Simulation summary

Formula & Space group & Case & Theory & Remark & Result & observed \\
\hline
LaMgNO & Pca2$_1$, orthorhombic & - & HSE06 hybrid DFT & - & calculated lowest direct band-gap energy E$_{dir}$ 2.573 eV & - \\
InSbP2O8 & C2/m & - & DFT (PBEsol) & - & ΔE$_f$ -1.86 eV per atom & - \\
InU & P4/mmm, tetragonal & - & PET-OMat-S (machine-learned potential) & without LO-TO splitting & highest optical phonon frequency at Γ 136 1/cm & - \\
CuPdNi$_2$Mn$_2$ & I4mm, tetragonal & - & v2-sregTM & - & net spin moment 1.53 μB/atom & - \\
AlFe$_4$Hf$_5$ & P4/mmm, tetragonal & - & r2SCAN meta-GGA & doubtful; without LO-TO splitting & highest optical phonon frequency at Γ 286 1/cm & - \\
AlCuAgTi & F$\bar{4}$3m, cubic & cell parameters taken from ScAgCuAl & r2SCAN meta-GGA & - & c$_{44}$ 61.55 GPa; isotropic Poisson ratio (VRH) 0.352 & - \\
CdPbTe$_2$ & R3m, rhombohedral & - & PET-OMat-S (machine-learned potential) & - & c$_{11}$ 32.14 GPa; c$_{12}$ 20.96 GPa; c$_{13}$ 20.42 GPa; c$_{33}$ 39.64 GPa; c$_{44}$ -3.92 GPa & - \\
delta-vanadyl phosphate & - & +2% uniaxial deformation along [001], cell otherwise fixed & DFT (PBEsol) & without LO-TO splitting & highest optical phonon frequency at Γ 1179 1/cm & - \\
Al$_4$PdAg$_3$Mg$_2$ & P1, triclinic & uniaxial strain ε = +1.6% along [100] & PET-MAD-S 1.6 (machine-learned potential) & - & atomic volume 17.2 Å³ per atom & - \\
Ti3NbSi2 & Cmcm & - & DFT (PBEsol) & - & DOS near E$_F$ (about ±0.4 eV) 0.599 states/eV per atom & - \\
LaSiO & R$\bar{3}$m, rhombohedral & - & SevenNet-0 (machine-learned potential) & - & atomic volume 20.4 Å³ per atom & - \\
C$_5$H$_8$Cl$_8$Ta$_2$O$_5$ & P2$_1$/c, monoclinic & - & HSE06+D3(BJ) & - & calculated band gap 4.08 eV & - \\
W$_2$ZrTaC$_4$ & P2/m, monoclinic & - & DFT (PBEsol) & - & calculated band gap 0.00 eV & - \\
Ir$_2$Ca$_5$BaO$_{12}$ & P1, triclinic & - & r2SCAN meta-GGA & doubtful & directionally averaged hole effective mass (harmonic mean) 4.141 m₀ & - \\
C$_5$H$_8$Cl$_8$Nb$_2$O$_5$ & P2$_1$/c, monoclinic & - & r2SCAN+D3(BJ) & - & atomic volume 15.8 Å³ per atom & volume 15.98 Å³/atom (173 K, diffraction) \\
Cu$_4$U$_2$As$_5$ & I4/mmm, tetragonal & - & PET-OMat-S (machine-learned potential) & - & atomic volume 17.7 Å³ per atom & - \\
1T-niobium diselenide & - & - & r2SCAN+D3(BJ) & - & DOS near E$_F$ (about ±0.2 eV) 0.594 states/eV per atom; mean Fermi velocity ⟨v$_F$⟩ 4.593 10⁵ m/s & - \\
C$_4$H$_7$BrINTe$_2$ & Cc, monoclinic & - & DD-r2SCANH & - & calculated lowest direct band-gap energy E$_{dir}$ 3.736 eV & - \\
Cu$_{12}$MoCr$_2$ & I4/m, tetragonal & - & PET-OMat-S (machine-learned potential) & - & lowest zone-center optical phonon frequency (negative if imaginary) 112.9 1/cm & - \\
GaIrLaSi & Cmcm, orthorhombic & - & MACE-MPA-0 (machine-learned potential) & - & atomic volume 20.7 Å³ per atom & - \\
B2 RuV & - & - & MS-PBEl & - & atomic volume 13.4 Å³ per atom & volume 13.37 Å³/atom (diffraction) \\
C$_4$H$_{12}$Br$_4$FeAs & F$\bar{4}$3m, cubic & external pressure of 3 GPa & PET-OMat-S+D3(BJ) (machine-learned potential) & - & atomic volume 12.3 Å³ per atom & - \\
Ti5NbRu6 & Immm & - & r2SCAN meta-GGA & - & DOS near E$_F$ (about ±0.4 eV) 0.397 states/eV per atom & - \\
Nb$_2$Mg$_4$Se$_9$ & P6$_3$/m, hexagonal & - & TM & - & directionally averaged hole effective mass (harmonic mean) 0.419 m₀ & - \\